Computed values

We ran r2SCAN meta-GGA on cubic Zr2C [Fd-3m] and found that its volume is 17 Å³/atom.
When InGa2Al3As6 [P3m1] (+4.5% biaxial strain in the (0001) plane) is calculated with PET-OMAD-S+D3(BJ) (machine-learned potential), the volume is 25 Å³/atom.
We ran HSE06 hybrid DFT on germanium disulfide [P3121, No. 152] ((0001) plane strained biaxially by -0.75%) and found that its volume is 23 Å³/atom. In the lab, unstrained GeS2 (I-42d) shows a volume of 22.88 Å³/atom (diffraction).
When Sn5Ge3 [P1, No. 1] is calculated with HSE06 hybrid DFT, the volume is 27 Å³/atom.
When B8 magnesium telluride ((11-20) plane strained biaxially by +1.5%) is calculated with AM05, the volume is 26 Å³/atom. As measured, unstrained MgTe (P63mc) has a volume of 32.42 Å³/atom (diffraction).
When KYS2 [R-3m, No. 166] is calculated with DFT-LDA, the volume is 24 Å³/atom. When KYS2 (R-3m) is measured, the volume is 25.54 Å³/atom (293 K, diffraction).
We ran WC on ZnAl4Sb4S [R3m, No. 160] and found that its volume is 28 Å³/atom.
When delta-Pd2Al3 [P-3m1, No. 164] (at 1.5 GPa) is calculated with PET-OMAD-S (machine-learned potential), the volume is 16 Å³/atom.
We ran HSE06 hybrid DFT on Ca3AlGa2Si2TaO14 [C2, No. 5] and found that its volume is 12 Å³/atom.
We ran CHGNet 0.3.0 (machine-learned potential) on aluminum antimonate [P2/c, No. 13] and found that its volume is 10 Å³/atom.
We ran r2SCAN meta-GGA on Rb2SrMgBi2 [P-4m2, No. 115] and found that its volume is 42 Å³/atom.
We ran DFT (PBEsol) on aluminum phosphide [P42/mnm, No. 136] ((100) plane strained biaxially by -3%) and found that its volume is 21 Å³/atom.
When FrCs3Pt2H4 [Amm2, No. 38] is calculated with DFT (PBEsol), the volume is 25 Å³/atom.
When Zr3RuAl3Sn2 [P-62m, No. 189] is calculated with MACE-MPA-0 (machine-learned potential), the volume is 20 Å³/atom.
We ran SOGGA11 on SrCF [C2/m, No. 12] and found that its volume is 21 Å³/atom.
We ran r2SCAN+rVV10 on MnCo2Al [Fm-3m] (-1.2% biaxial strain in the (111) plane) and found that its volume is 11 Å³/atom.
We ran DFT (PBEsol) on Ba2CaSe3 [P-3m1, No. 164] and found that its volume is 32 Å³/atom.
We ran r2SCAN meta-GGA on Co3InAl2 [P4/mmm, No. 123] and found that its volume is 12 Å³/atom.
When Ni2InAuSn2 [P-4m2, No. 115] is calculated with DFT (PBEsol), the volume is 18 Å³/atom.
When Cd6TeS5 [P1, No. 1] is calculated with PET-OMat-S (machine-learned potential), the volume is 25 Å³/atom.
When Sc2MnIr2Sn [P-3m1] is calculated with MACE-MPA-0 (machine-learned potential), the volume is 17 Å³/atom.
We ran r2SCAN meta-GGA on Ru3Zn2Si [Cmmm, No. 65] and found that its volume is 13 Å³/atom.
We ran PET-OMat-S (machine-learned potential) on strontium phosphide [C2/m, No. 12] and found that its volume is 33 Å³/atom.
We ran r2SCAN meta-GGA on MgZnS2 [P3m1, No. 156] ((0001) plane strained biaxially by +2.4%) and found that its volume is 22 Å³/atom.